Computed values

Formula	Space group	Case	Functional	Remark	Result	experimental value
InB7P8	Pmm2	under 1.5 GPa pressure	r2SCAN+D3(BJ)	-	maximum first-shell bond length around boron 1.941 Å; change in cell volume -4.542 %	-
bismuth iron sulfide (Bi3Fe3S8)	R-3m	-	MACE-MPA-0 (machine-learned potential)	-	G_VRH 24.91 GPa; Young's modulus (Voigt–Reuss–Hill average) 64.36 GPa; C11 76.42 GPa; C12 27.01 GPa; C13 40.20 GPa; C33 109.2 GPa	-
PbVO3	P4mm	+0.75% biaxial strain in the (001) plane	r²SCAN	-	maximum atom-resolved spin moment 0.987 μ_B; E_strained − E_unstrained 0.864 meV per atom; average in-plane stress (tensile positive) 1.311 GPa	-
WSe2	-	sheet, +1% biaxial strain in its plane	Stillinger-Weber (force field)	-	lowest zone-center optical phonon frequency (negative if imaginary) 173.8 1/cm	-
indium aluminum nitride (In5AlN6)	Pmm2	-	B3LYP	-	calculated direct band gap 1.232 eV	-
AlSb (aluminum antimonide)	R-3m	-	PBE	-	average DOS within approximately ±0.2 eV of the Fermi level 0.538 states/eV per atom; Fermi-surface average of vF 13.11 10⁵ m/s; C11 48.53 GPa; C12 58.44 GPa; C13 56.72 GPa; C33 51.01 GPa	-
hcp Ru	P63/mmc	-1.5% biaxial strain in the (10-10) plane	LDA	-	volume per atom 12.7 A^3/atom	unstrained Ru (P63/mmc): volume = 13.57 Å³/atom (diffraction)
TaVCSi	R3m	+2.25% biaxial strain parallel to (0001), zero out-of-plane strain	PBE	-	⟨dNN⟩ 2.260 Å; shortest Si nearest-neighbour distance 2.727 Å; maximum first-shell bond length around silicon 3.109 Å	-
Mg2AsCl	R3m	-	PET-OMat-S+D3(BJ) (machine-learned potential)	-	volume per atom 25.3 A^3/atom	-
RuSi (ruthenium monosilicide)	P2_13	keeping the CoSi lattice	SevenNet-0 (machine-learned potential)	-	lowest zone-center optical phonon frequency (negative if imaginary) 161.6 1/cm	-
zirconium titanium nitride (ZrTiN2)	C2/m	ordered R-3m structure	PBEsol	-	average DOS within approximately ±0.4 eV of the Fermi level 0.379 states/eV per atom; ΔE relative to the C2/m configuration -2.792 meV per atom	-
Ge2SnSe2Te	Imm2	-	PBEsol	-	formation energy per atom -0.24 eV per atom	-
Sr2NiIn4Ga6	I4/mmm	-	PBE	-	cell parameter a 4.529 Å; c-axis lattice parameter 28.78 Å	-
PbSnSSe	Pmm2	-	LDA	doubtful: it includes the strain energy of another functional's geometry	formation energy per atom -0.55 eV per atom	-
ZnSiO3 (zinc metasilicate)	Pmn2_1	-	r²SCAN	-	lowest zone-center optical phonon frequency (negative if imaginary) -60.46 1/cm	-
BaTiO3 (barium titanate)	C222_1	+1% [001] uniaxial strain	PET-OMat-S (machine-learned potential)	-	E_strained − E_unstrained 0.954 meV per atom; applied uniaxial stress (σ > 0 for tension) 2.187 GPa	-